When CdHg5S2Te4 (P3m1) is calculated with r2SCAN, the compression modulus is 43 GPa. When Fe8Pd3Pt2Ni3 (Amm2) is calculated with SevenNet-0 (machine-learned potential), the ΔE_f is -0.06 eV per atom. When Pb3Zn2S5 (I-4m2) is calculated with LAK, the harmonic average of the effective mass of holes over crystal directions is 0.788 mₑ. We ran LDA on MnIn12 (Im-3) (at 1 GPa) and found that its magnetic moment per atom is 0.26 μB per atom. We ran HSE06+D3 on C6H6N2O5 (P2_1/c) (at 2 GPa) and found that its V/N is 9.0 Å³ per atom. As measured, C6H6N2O5 (P21/c) at ambient pressure has a volume of 10.14 Å³/atom (150 K, diffraction). When TiPtSi (P63mc) is calculated with PET-OMat-S (machine-learned potential) (remark: without LO-TO splitting), the highest Γ-point phonon frequency is 331 1/cm. We ran PET-OMat-S (machine-learned potential) on Al4NP2Sb (Amm2) and found that its ΔE_f is -0.38 eV per atom. We ran vdW-DF3-opt2 on V5Se4 (I4/m) (+4.5% uniaxial strain along [100]) and found that its theoretical bandgap energy is 0.00 eV. We ran HISS on ScOs2 (Fd-3m) and found that its theoretical bandgap energy is 0.00 eV. Experiment gives ScOs2 (P63/mmc) a band gap of 0 eV (a metal, no gap). When Ca2IrGaO6 (C2/m) (+1.5% biaxial strain in the (010) plane) is calculated with HSE06, the largest atomic spin magnetic moment is 1.263 μ_B. We ran r²SCAN-L on Nb3Cr (Immm) and found that its density of states N(E) averaged over approximately E_F ± 0.2 eV is 1.105 states/eV per atom, its mean Fermi speed is 3.913 10⁵ m/s and its energy relative to the C2/m phase is 0.53 meV per atom. We ran HSE06 on Cd2HgS2Te (Cm) (at 3 GPa) and found that its theoretical minimum vertical band gap is 1.027 eV. When Ca2AsI (P3m1) (+1.12% shear strain between [0001] and [1-100]) is calculated with r²SCAN+SOC (remark: doubtful), the effective mass of electrons is 0.76 mₑ. We ran PBEsol on CsRb3P2Br10 (Pmm2) (at 1.5 GPa) (remark: doubtful) and found that its effective mass of electrons is 0.53 mₑ. When Cs3RbSe2 (I-42d) is calculated with SevenNet-0+D3(BJ) (machine-learned potential), the polycrystalline shear modulus in the Voigt-Reuss-Hill approximation is 4.80 GPa, the polycrystalline Young's modulus (Hill) is 12.90 GPa, the max. Γ phonon freq. (computed cell) is 92.14 1/cm, the E − E(P-4m2 ordering) is -0.898 meV per atom, the Poisson's ratio (Voigt–Reuss–Hill average) is 0.344 and the longitudinal wave velocity of the polycrystalline aggregate is 2.329 km/s. We ran PBEsol on W2Ir3Co3 (P-6m2) (+1.5% biaxial strain in the (11-20) plane) and found that its length of lattice vector a is 5.400 angstrom, its unit-cell edge length c is 4.247 angstrom, its crystal density is 17.58 g cm⁻³, its ⟨d_NN⟩ is 2.613 angstrom, its minimum distance from Ir to its nearest neighbors is 2.588 angstrom and its longest Ir bond length in the first coordination shell is 2.771 angstrom. When WO3 (Pbcn) is calculated with HSE06, the length of lattice vector a is 7.503 angstrom, the cell parameter along the b axis is 7.741 angstrom, the unit-cell edge length c is 7.596 angstrom, the crystal density is 6.980 g cm⁻³, the ⟨d_NN⟩ is 1.774 angstrom and the minimum distance from W to its nearest neighbors is 1.756 angstrom. In the lab, it shows a density of 7.16 g/cm³ (rhombic). When La2Au6Al (P-3m1) (+0.8% uniaxial strain along [0001]) is calculated with MACE-MPA-0 (machine-learned potential), the total energy per atom referenced to zero strain is 0.187 meV per atom and the uniaxial tensile stress (negative in compression) is 0.331 GPa. We ran PBEsol+SOC on MoPt3Cu2 (P4/mmm) (+1% biaxial strain in the (001) plane) and found that its density of states N(E) averaged over approximately E_F ± 0.2 eV is 0.676 states/eV per atom. We ran HSEsol on CsCl-type lanthanum antimonide and found that its theoretical bandgap energy is 0.00 eV. Experimentally, LaSb (NaCl type, Fm-3m) has a band gap of 0 eV (a metal, no gap). When Y3ScGa2Se6 (Cm) is calculated with PET-OMAD-S (machine-learned potential), the V/N is 23.2 Å³ per atom. We ran r²SCAN+rVV10 on Mn2Cl2BrI (R3m) (+1% uniaxial strain along [0001]) and found that its harmonic average of the effective mass of holes over crystal directions is 0.642 mₑ, its largest atomic spin magnetic moment is 4.536 μ_B, its total energy per atom referenced to zero strain is 0.122 meV per atom and its uniaxial tensile stress (negative in compression) is 0.213 GPa. We ran HSE06 on Pd9Ni2Se (P4/mmm) and found that its largest atomic spin magnetic moment is 1.443 μ_B. We ran r²SCAN+rVV10 on CdSnMg2O4 (Pmm2) and found that its onset of the high-absorption region (α ≥ 10/μm) is 1.637 eV, its reflectance R at λ = 589 nm is 20.34 %, its refractive index n (λ = 589 nm) is 2.417, its optical extinction coefficient at a wavelength of 589 nm is 0.678, its refractive index n (λ = 193 nm) is 1.770 and its optical extinction coefficient at a wavelength of 193 nm is 1.019. When FeIn2 (Fddd) (on the lattice of OsIn2) is calculated with HSE06, the largest atomic spin magnetic moment is 2.913 μ_B. We ran r2SCAN on MoRu3 (Pmm2) (+2% uniaxial strain along [010]) and found that its longest Ru bond length in the first coordination shell is 2.754 angstrom and its mean transverse normal strain is -0.472 %. We ran PBEsol on Ba2UMnS6 (Fm-3m) (+1% uniaxial strain along [110]) and found that its V/N is 23.9 Å³ per atom. We ran PBEsol on Fe2Pt (Fd-3m) (spins parallel) and found that its V/N is 12.3 Å³ per atom. We ran r2SCAN on TaNb2N3 (R32) and found that its ΔE_f is -1.34 eV per atom. We ran TM on CaFeRhP2 (I-4m2) and found that its density of states N(E) averaged over approximately E_F ± 0.2 eV is 0.405 states/eV per atom. We ran HSE06 on Ba3CdO4 (Cmmm) (on the lattice of Ba3SrO4) and found that its theoretical minimum vertical band gap is 2.910 eV. We ran N12 on Eu2BiSb2 (Immm) (at 1 GPa) and found that its magnetic moment per atom is 2.74 μB per atom.